Calculated properties

Calculations on the erbium ruthenium gallium carbide ErRu2GaC (Cmcm) with GGA-PBEsol yield a net spin moment of 0.52 μB/atom.

Calculations on the barium titanium lead oxide BaTi2PbO6 (P4/mmm) with r²SCAN yield a theoretical VBM–CBM gap of 2.27 eV.

With GGA-PBEsol, we obtain for CdPb3Se2Te2 (R-3m) ((11-20) biaxial strain, ε = +1.5%) an average electron effective mass of 0.15 mₑ.

Calculations on intermetallic MnFePtNi5 (Amm2) with HSEsol yield a theoretical VBM–CBM gap of 0.00 eV.

Calculations on C12H12CrO6 (R3) (at 1 GPa) with HSE06+D3(BJ) yield a volume per atom of 9.2 Å³/atom. In the lab, C12H12CrO6 (R3) at ambient pressure shows a volume of 10.30 Å³/atom (293 K, diffraction).

With HSE, we obtain for LiNaPb2Cl6 (R3) (R3 order with 38% unlike pairs) an enthalpy of formation of -1.47 eV/atom.

Calculations on intermetallic Mo3Ru2Ni (P-6m2) with PET-OMat-S (machine-learned potential) yield an elastic stiffness c44 of 94.04 GPa, a VRH Poisson's ratio of 0.356, a polycrystalline longitudinal elastic wave velocity v_l of 5.612 km/s, an isotropic aggregate V_S of 2.656 km/s and a θ_D^el of 366.1 K.

With HSE, we obtain for the lanthanum silver gold oxide La2AgAuO4 (P-1) a theoretical VBM–CBM gap of 2.99 eV.